Computed values

SevenNet-0+D3(BJ) (machine-learned potential) run on Mg2H2O3 in No. 164, 2D form, 2-layer finished: cleaving energy = 0.41 J m-2
r²SCAN+rVV10 run on NbWS4 in No. 164 (remark: doubtful) finished: near-Fermi-level density of states (DOS, window half-width ≈ 0.4 eV) = 0.338 states/eV per atom
PET-MAD-S 1.6+D3(BJ) (machine-learned potential) run on ordered Sb2Se1.5Te1.5 in No. 2, neutral antimony monovacancy (next to 2 Se and 4 Te), 30-atom simulation cell, with respect to the elemental phases finished: E_form = 1.26 eV
LDA run on NaAlAsI in No. 69 finished: CBM effective mass = 0.14 m0
HSE06@PBE run on CdSn2O3 in No. 8 finished: theoretical VBM–CBM gap = 1.56 eV
PBEsol run on Ga5AlN6 in No. 8, neutral gallium monovacancy (site 2 of 5), 36-atom simulation cell, with respect to the elemental phases finished: E_form = 7.57 eV
PBEsol run on chalcopyrite MgSiAs2 in I-42d finished: theoretical widest band gap in the vicinity of the Fermi level = 1.042 eV, theoretical energy gap between occupied and unoccupied states = 1.042 eV [lab value: band gap 1.83 eV]
PBEsol run on beta-Sn finished: near-Fermi-level density of states (DOS, window half-width ≈ 0.2 eV) = 0.471 states/eV per atom, Fermi velocity averaged over the Fermi surface = 12.85 10⁵ m/s